First-principles data

[BEEF-vdW] ZrPt2Se3Te3 [P3m1, No. 156]: N(E) within ~0.2 eV of EF = 0.231 states/eV per atom
[DFT (LDA)] GePbCSn [P-4m2, No. 115]: volume per atom = 22 Å3/atom
[MACE-MPA-0 (machine-learned potential)] PtPdAgIn [Pmmm]: volume per atom = 17 Å3/atom
[hybrid DFT (HSE06)] TaNbGe [Fmmm, No. 69], uniaxially strained by -2% along [001]: calculated band-gap energy = 0.0 eV
[DFT (r2SCAN)] HfIr3 [Pm-3m, No. 221], at 2 GPa: cell length a = 3.933 Å, D_calc = 20.61 g/cc, average distance from each atom to its closest neighbor = 2.781 Å, Hf-site bond length averaged over the 12 nearest neighbours = 2.781 Å [observed: HfIr3 (Pm-3m) at ambient pressure: a = 3.933 Å]
[DFT-PBEsol] niobium diphosphide [C2/m, No. 12], under biaxial strain of -1% in the (001) plane (remark: without LO-TO splitting): maximum zone-center phonon frequency (no LO-TO splitting) = 442 cm^-1
[DFT-PBEsol] Pd2AuIn2 [P3m1, No. 156]: resistivity ρ at 300 K = 11 μΩ-cm
[DFT-PBEsol] RbAcS2 [P6_3/mmc, No. 194]: min. optical phonon freq. at Γ (imag. as negative) = 29.26 cm^-1, average ε∞ = 4.538, isotropically averaged refractive index n(λ → ∞) = 2.130, refractive index difference ne − no = -0.222
[DFT (r2SCAN)] MgAg2SnS4 [P-42m, No. 111], under biaxial strain of -3% in the (001) plane: strain energy Es = 7.170 meV atom⁻¹, average in-plane stress (σxx + σyy)/2 (tensile > 0) = -1.634 GPa
[DFT (r2SCAN)] SrNiAuZn2 [Cmcm, No. 63] (remark: doubtful): enthalpy of mixing ΔH_mix from the I4/mmm end members SrAu2Zn2 and SrNi2Zn2 = -15.01 meV atom⁻¹
[GLLB-SC] Cd6TeSe5 [P31m]: hole effective mass (harmonic mean over directions) = 0.272 m0
[hybrid DFT (HSE06)] Cs2InP [Amm2]: calculated min. direct gap = 0.740 eV
[PET-MAD-S 1.6 (machine-learned potential)] ordered Cd0.75Zn0.25Se [P-43m, No. 215]: average lattice thermal conductivity at 300 K = 5.949 W/m·K, direction-averaged lattice contribution to the thermal conductivity at 300 K with every element isotopically pure = 6.055 W/m·K
[DFT-PBEsol] ordered Si0.5Ge0.375Sn0.125 [Pm, No. 6]: ΔHf = 0.1 eV atom⁻¹
[DFT (r2SCAN)] KNa2Au3SbP [R3m], -0.8% biaxial strain in the (0001) plane: volume per atom = 25 Å3/atom
[DFT-PBEsol] LiCdSb [P6_3mc, No. 186] (remark: doubtful: the gap is so narrow that the bands may be crossed or inverted): calculated band-gap energy = 0.1 eV